compound  symmetry  method  remark  net magnetic moment [μB/atom]  expt.
Ba₄Nb₂O₁₂W  R3m, no. 160  r2SCAN+rVV10  -  0.0  -
BaGa₂Mg₂N₄  Cm, no. 8  r2SCAN  -  0.0  -
Ba₂O₆OsPb  C2/m, no. 12  r2SCAN  -  0.2  -
NbWSe4  Pm  r2SCAN+rVV10  -  0.0  -
CdSb4Te7  P-3m1  vdW-DF3-opt2  -  0.0  -
AgHf₂  I4/mcm, no. 140  r2SCAN+rVV10  -  0.0  -
Nb₂O₄Sr  Pbcm, no. 57  r2SCAN+rVV10  -  0.0  -
TiW8  R-3  r2SCAN  -  0.0  -
Al₂₄MnO₄₈Y₇  P1, no. 1  r2SCAN  the magnetic order is undecided  0.1  -
Ag₂BaS₄Sn  I222, no. 23  r2SCAN+rVV10  -  0.0  -
CMg₄Sc₂  R3̄m, no. 166  r2SCAN  the magnetic order is undecided  0.1  -
CuPd₆Sb  C2/m, no. 12  r2SCAN  -  0.0  -
GeMnO₃  C2/c, no. 15  r2SCAN+U+rVV10  -  0.0  -
BaGeO₆Te  P312, no. 149  r2SCAN  -  0.0  -
Hf₃Se₅  P31m, no. 157  r2SCAN+rVV10  -  0.1  -
Y2CoSi2  C2/m  r2SCAN  the magnetic order is undecided  0.3  -
Ba₂GaZn  P2₁/m, no. 11  revTPSS  -  0.0  -
DyRh2Ge2  I4/mmm  r2SCAN  4f moments left out  0.0  saturation moment per atom 1.594 μB (in a saturating field, 1.4 K, extraction magnetometry)
Ru₅Sc₂Si₂Ta  P4/mbm, no. 127  r2SCAN+rVV10  -  0.0  -
ordered Sr₂Ge₀.₅Si₀.₅S₄  Pmc2₁, no. 26  r2SCAN+rVV10  -  0.0  -
L21 GeRu₂V  -  r2SCAN+rVV10  the magnetic order is undecided  0.2  -
Ga₃Zr₂  Fdd2, no. 43  PBEsol  -  0.0  -
La₃Pd₅Si  Imma, no. 74  r2SCAN+rVV10  -  0.0  -
O₃₂RaSr₂₃Zr₄  Cmmm, no. 65  r2SCAN  -  0.0  -
CdPtSm  P6̄2m, no. 189  r2SCAN  4f moments left out  0.0  -
NNb₃Zn₂  P4₁32, no. 213  r2SCAN  -  0.0  -
Dy2Fe12Al5  R3m  r2SCAN  4f moments left out  1.5  -
N₁₆TiY₇Zr₈  P1̄, no. 2  r2SCAN  -  0.0  -
O₁₄S₄Te  P2₁/c, no. 14  r2SCAN+rVV10  -  0.0  -
Si₂V  Fddd, no. 70  r2SCAN  -  0.0  -
Hg₁₂Mg₃NiSe₁₆  Fmm2, no. 42  r2SCAN+rVV10  -  0.0  -
ZnSn7(SCN)8F8  Cm  r2SCAN+rVV10  -  0.0  -